First-principles data

crystal & symmetry & experiment & functional & result \\
\hline
zinc-blende germanium carbide & F4̄3m & - & r2SCAN & density 5.899 g/cm³; mean distance to the nearest neighbour 1.978 Å; lattice constant a 4.568 Å; shortest distance from Ge to another atom 1.978 Å \\
Cd₂Ti & P6/mmm & - & r2SCAN & density 7.680 g/cm³; mean distance to the nearest neighbour 2.834 Å; lattice constant a 4.757 Å; lattice constant c 3.009 Å; mean distance from the Cd site to its 11 nearest neighbours 3.004 Å \\
CaAlAg4 & F-43m & - & r2SCAN & density 6.972 g/cm³; mean distance to the nearest neighbour 2.911 Å; lattice constant a 7.802 Å; mean distance from the Al site to its 16 nearest neighbours 3.270 Å \\
TiPd2In & Fm-3m & a = 6.365 Å & r2SCAN & density 9.472 g/cm³; mean distance to the nearest neighbour 2.776 Å; lattice constant a 6.410 Å; mean distance from the Pd site to its 8 nearest neighbours 2.776 Å \\